DFT results

Calculations on Al4Sb3P in P-43m with r2SCAN yield a volume per atom of 27.0 Å3/atom.

With MACE-MPA-0 (machine-learned potential), we obtain for MoReS2Sb in No. 6 a volume per atom of 18.8 Å3/atom.

Calculations on rock-salt ScSe with PBEsol yield a volume per atom of 19.6 Å3/atom. In experiments on ScSe (Fm-3m), the volume is 20.09 Å³/atom (diffraction).

With r²SCAN+D3(BJ), we obtain for Cd2SSe in No. 115 a volume per atom of 26.6 Å3/atom.

With RPBE, we obtain for Cd3MgO4 in No. 215 a volume per atom of 16.1 Å3/atom.

With LAK, we obtain for Pb4SeTe3 in No. 221 a volume per atom of 36.1 Å3/atom.

Calculations on CoNiAl2 in Pmc21 with PET-OMat-S (machine-learned potential) yield a volume per atom of 12.2 Å3/atom.

Calculations on Si with GFN1-xTB (tight binding) yield a volume per atom of 22.0 Å3/atom. Experimentally, Si (Fd-3m) has a volume of 20.02 Å³/atom (diffraction).